Computed values

crystal; symmetry; system; lab value; theory; remark; result
WMoO6; -; sheet; -; GGA-PBEsol; doubtful; electron affinity 7.04 eV
NbSn₂S₂Se₄; P3m1; -; -; SCAN+rVV10; -; density of states within about 0.2 eV of the Fermi level 0.551 states/eV per atom
TiMoCN; P4/mmm; -; -; PET-OMAD-S (machine-learned potential); -; "shear modulus (Hill average) 136.5 GPa; Young's modulus (Hill average) 349.0 GPa; elastic constant C11 400.0 GPa; elastic constant C12 250.4 GPa; elastic constant C13 108.9 GPa; elastic constant C33 631.4 GPa"
RuNi₆Cu; P4/mmm; -; -; GGA-PBEsol; -; magnetic moment 0.08 μB per atom
AuVS₂; R3̄m; P = 20 GPa; -; HSE; -; calculated band gap 0.00 eV
SrCrF₆; Fm3̄m; -; SrCrF6 (R-3m): volume = 12.52 Å³/atom (diffraction); MACE-MPA-0 (machine-learned potential); -; volume 20.3 Å³ per atom
ordered Cd₀.₇₅Hg₀.₂₅S₀.₅Se₀.₅; R3m; -; -; r2SCAN0; -; calculated band gap 1.97 eV
AuAg; I4₁/amd; initial space group I41/amd; -; BEEF-vdW; -; elastic Debye temperature 170.6 K
Ti₄PbSiC₂; P6̄m2; -; -; HSE; -; lowest optical phonon at the zone centre (negative if imaginary) 62.34 cm⁻¹
CsCoS₂; R3m; in the CsIrS₂ lattice; -; r2SCAN+rVV10; -; calculated smallest direct gap 1.169 eV
Na4Li4HfSnO8; P-1; -; -; HLE16; -; electron effective mass 0.74 electron masses
CsRbNiH4; I-4m2; on the lattice of CsRbPdH4; -; mTASK; -; electron effective mass 2.31 electron masses